rhodium silicide (Rh3Si2) in P-3m1, no. 164, +1% biaxial strain in the (0001) plane
functional: LAK
V/N: 14.4 Å³ per atom

MoSSe in P-6m2, no. 187
functional: DFT-PBEsol
remark: doubtful: it includes the strain energy of another functional's geometry
ΔEf: -0.84 eV/atom

wurtzite CdSe in P63mc
functional: DFT-r2SCAN
hole conductivity effective mass (directional harmonic mean): 0.268 m₀
experiment: hole mass = 0.6 m_e (density-of-states)

tantalum titanium carbide (TaTiC2) in P4/mmm, no. 123
functional: WC
ΔEf: -0.85 eV/atom

strontium gallium arsenide (SrGa2As2) in P21/c, no. 14, -1% biaxial strain in the (001) plane
functional: TASK
hole conductivity effective mass (directional harmonic mean): 0.655 m₀

ordered W0.5Mo0.5S2 in P-3m1, no. 164, +1% biaxial strain in the (0001) plane
functional: PBE+D3(BJ)
lattice parameter a: 3.183 Å
cell length c: 24.15 Å
mass density: 6.393 g/cm3
mean nearest-neighbor separation: 2.410 Å
min. W–1NN distance: 2.414 Å
maximum distance from W to its first-shell neighbors: 2.414 Å

SnSi11 in Cm, -2.25% uniaxial strain along [001]
functional: DFT-PBE
hole conductivity effective mass (directional harmonic mean): 0.213 m₀
strain energy: 5.071 meV atom⁻¹
σ (uniaxial, tension positive): -3.401 GPa

AsTaO4 in Pnna
functional: DFT-PBE
computed band gap Eg: 2.83 eV

hafnium tungsten molybdenum nitride (HfW2Mo3N6) in P-3m1, no. 164, at 6 GPa
functional: DFT-PBE
density of states N(E) averaged over approximately EF ± 0.4 eV: 0.384 states/eV per atom

lanthanum aluminate in Imma, no. 74
functional: PBE+D3
remark: doubtful: the cell is unstable against strain in DFT
bulk modulus: 182 GPa
experiment: LaAlO3 (rhombohedral perovskite, R-3c): bulk modulus = 177 GPa (XRD)

PtSTe in F-43m, no. 216
functional: WC
bulk modulus: 49 GPa

scandium zinc aluminum oxide (ScZnAlO4) in R3m, no. 160, -1% biaxial strain in the (0001) plane
functional: DFT-r2SCAN
V/N: 10.7 Å³ per atom

Mo3ReS5Se3 in Pm, no. 6
functional: GFN1-xTB (tight binding)
remark: doubtful: it relaxed to a cell whose proportions differ from the given one's by over 8%
bulk modulus: 45 GPa

monoclinic lithium zirconate in C2/c, no. 15, -1% biaxial strain in the (001) plane
functional: DFT-PBE
conduction-band effective mass: 0.76 m₀

Co3Pt2Ni3 in P4mm
functional: EAM (force field)
V/N: 11.6 Å³ per atom

2H-silicon
functional: HSE06@PBE
computed direct band gap: 1.613 eV
experiment: Si (Fd-3m): smallest direct gap = 3.37 eV (0 K, at Gamma point)

ordered Cs0.5Na0.5PbBr3 in P4/mmm, no. 123, at 1 GPa
functional: PBEsol+D3(BJ)
V/N: 37.1 Å³ per atom

L11 PtCu in R-3m, at 9 GPa
functional: DFT-PBEsol
V/N: 12.9 Å³ per atom

lithium beryllium arsenide (LiBeAs) in P4/nmm, no. 129, +1.5% biaxial strain in the (110) plane
functional: SevenNet-0 (machine-learned potential)
remark: without LO-TO splitting
top zone-centre optical mode: 479 cm⁻¹

hafnium zirconium aluminum carbide (HfZrAl3C4) in P-6m2, no. 187
functional: DFT-PBEsol
remark: doubtful
density of states N(E) averaged over approximately EF ± 0.4 eV: 0.105 states/eV per atom

InN in F-43m, -1% biaxial strain in the (001) plane
functional: DFT-PBEsol
remark: without LO-TO splitting
top zone-centre optical mode: 469 cm⁻¹
experiment: InN (F-43m): highest zone-centre phonon = 457 cm⁻¹ (film, Raman scattering)

RbBiO2 in R-3m
functional: MACE-MPA-0 (machine-learned potential)
V/N: 19.3 Å³ per atom

Ta2Nb4CN2 in C2, no. 5, -1% uniaxial strain along [001]
functional: DFT-r2SCAN
maximum distance from Nb to its first-shell neighbors: 2.175 Å
average transverse strain: 0.284 %

HfZrVNb2N5 in Imm2, no. 44
functional: DFT-PBE
ΔEf: -1.29 eV/atom